DFT results

Cd4SSeTe2 (P3m1), P3m1 order with 30% unlike pairs; Stillinger-Weber (force field); bulk modulus 48 GPa
Mg4SnGe (P4/mmm); r²SCAN; bulk modulus 51 GPa
cubic GaSb; GGA-PBEsol; bulk modulus 52 GPa; vs lab value: bulk modulus = 57 GPa
Hf₆AlBSb (P-6, #174); PET-OMat-S (machine-learned potential); bulk modulus 121 GPa
fcc Cu; DFT-LDA; bulk modulus 201 GPa; vs lab value: bulk modulus = 140 GPa (cold-drawn)
MoMnP₂ (P-3m1, #164); PET-OMat-S (machine-learned potential); bulk modulus 165 GPa
Pb₇Se₆Te (C2/m, #12); PET-OMat-S (machine-learned potential); bulk modulus 43 GPa
TaSi₃Ge₄ (P-43m, #215); SevenNet-0 (machine-learned potential); bulk modulus 90 GPa
alpha-CsPbBr₃; DFT-LDA; bulk modulus 25 GPa; vs lab value: CsPbBr3 (orthorhombic perovskite, Pnma): bulk modulus = 17.5 GPa (300 K, high-pressure synchrotron powder XRD)
antifluorite Mg₂Si; GGA-PBEsol; bulk modulus 57 GPa; vs lab value: bulk modulus = 57 GPa
GeZr₂O₆ (C2, #5); GGA-PBE; bulk modulus 7 GPa
Al4PAs3 (Pm); GFN1-xTB (tight binding); bulk modulus 68 GPa
Ni7Al2Ge2 (P-6m2); PET-OMat-S (machine-learned potential); bulk modulus 158 GPa
NaInF4 (R-3m); GGA-PBE; bulk modulus 55 GPa
body-centered cubic Nb; GGA-PBE; bulk modulus 169 GPa; vs lab value: bulk modulus = 170.2 GPa (300 K)
Pt₃Fe (Pm-3m, #221), lattice fixed to that of Ni₃Fe; EAM (force field); bulk modulus 648 GPa
Ca₄InBi (P4mm, #99); PET-MAD-S 1.6 (machine-learned potential); bulk modulus 29 GPa
Ru₂CoNiSi₈ (R-3m, #166); SevenNet-0 (machine-learned potential); bulk modulus 149 GPa
BC8 C; PET-OMat-S (machine-learned potential); bulk modulus 390 GPa; vs lab value: C (diamond, Fd-3m): bulk modulus = 442 GPa (ultrasonic measurement)
Mn2FeTe3 (R32); PET-OMat-S (machine-learned potential); bulk modulus 32 GPa
InAlPSb (P3m1, #156), lattice fixed to that of InAlAsSb; PET-OMat-S (machine-learned potential); bulk modulus 40 GPa
delta-VN; GGA-PBEsol; bulk modulus 343 GPa; vs lab value: VN (Fm-3m): bulk modulus = 267.7 GPa (film, from elastic constants measured by line-focus acoustic microscopy)
LiLaAg₂ (P4/mmm, #123); PW91; bulk modulus 45 GPa
rutile (TiO₂); r²SCAN; bulk modulus 235 GPa; vs lab value: bulk modulus = 211 GPa (rutile)
zinc blende GaN; DFT-LDA; bulk modulus 201 GPa; vs lab value: GaN (wurtzite, P63mc): bulk modulus = 210 GPa (Brillouin scattering)
ZrSi₃O₈ (Cmmm, #65); MACE-MPA-0 (machine-learned potential); bulk modulus 245 GPa
β-GaSe; DFT-LDA; bulk modulus 39 GPa; vs lab value: GaSe (P-6m2): bulk modulus = 35.5 GPa (synchrotron X-ray diffraction in a diamond anvil cell)
Sc3AlN (Pm-3m); DFT-LDA; bulk modulus 123 GPa
ZnSnN₂ (P-4m2, #115); PET-OMat-S (machine-learned potential); bulk modulus 133 GPa
HfZrTi₂S₈ (Pm, #6); MACE-MPA-0 (machine-learned potential); bulk modulus 73 GPa
ordered In₁.₅Al₀.₅O₃ (R3, #146); GGA-PBE; bulk modulus 163 GPa
TiTa₂N₃ (I4/mmm, #139); GGA-PBEsol; bulk modulus 334 GPa